{"formula": "WPt2Al", "sg": "P4/mmm", "xc": "AM05", "volume per atom [Å³/atom]": 14.6}
{"formula": "IrAg2CuAl4", "sg": "P3m1", "case": "+1.6% strain applied along the [11-20] axis", "xc": "HSE", "volume per atom [Å³/atom]": 15.9}
{"formula": "SrLaPSe", "sg": "R3m", "case": "ε_biax = -0.8% in the (0001) plane", "xc": "GGA-PBEsol", "volume per atom [Å³/atom]": 28.1}
{"formula": "strontium carbonate (SrCO3)", "sg": "R3m", "xc": "GGA-PBEsol", "volume per atom [Å³/atom]": 12.7, "expt.": "SrCO3 (Pnma): volume = 12.95 Å³/atom (diffraction)"}
{"formula": "SrIrRhSe6", "sg": "P312", "xc": "MACE-MPA-0 (machine-learned potential)", "volume per atom [Å³/atom]": 24.1}
{"formula": "Fe2PtPd", "sg": "P4/mmm", "case": "+1.6% biaxial strain in the (001) plane", "xc": "SevenNet-l3i5 (machine-learned potential)", "volume per atom [Å³/atom]": 14.2}
{"formula": "Sr3Ca3Ag4Zn2", "sg": "C2/m", "xc": "r2SCAN+D3(BJ)", "volume per atom [Å³/atom]": 26.4}
{"formula": "KCoO2", "sg": "P4/nmm", "case": "ε_biax = +2% in the (001) plane", "xc": "PET-OMat-S (machine-learned potential)", "remark": "not the ground state", "volume per atom [Å³/atom]": 15.2, "expt.": "unstrained KCoO2 (P4/nmm): volume = 14.36 Å³/atom (diffraction)"}
{"formula": "Mg2ScCu", "sg": "F-43m", "xc": "r²SCAN", "volume per atom [Å³/atom]": 18.5}
{"formula": "Ba5Nb4O15", "sg": "P-3m1", "xc": "r²SCAN", "volume per atom [Å³/atom]": 14.4, "expt.": "volume = 14.28 Å³/atom (298 K, diffraction)"}
{"formula": "Ba2SrO3", "sg": "Immm", "case": "+3% strain applied along the [010] axis", "xc": "GGA-PBEsol", "volume per atom [Å³/atom]": 19.7}
{"formula": "RuIn2", "sg": "Fddd", "case": "external pressure of 3 GPa", "xc": "GGA-PBEsol", "volume per atom [Å³/atom]": 17.6}
{"formula": "Zn2SSe", "sg": "P3m1", "case": "ε_biax = -0.5% in the (0001) plane", "xc": "PET-OMAD-S (machine-learned potential)", "volume per atom [Å³/atom]": 20.6}
{"formula": "Ag3SF", "sg": "R3", "xc": "r²SCAN", "volume per atom [Å³/atom]": 19.3}
{"formula": "CaYPt2", "sg": "Fm-3m", "xc": "HSE12s+SOC", "volume per atom [Å³/atom]": 20.9}
{"formula": "Zn3GaAlS6", "sg": "R3m", "xc": "r2SCAN+D4", "volume per atom [Å³/atom]": 19.2}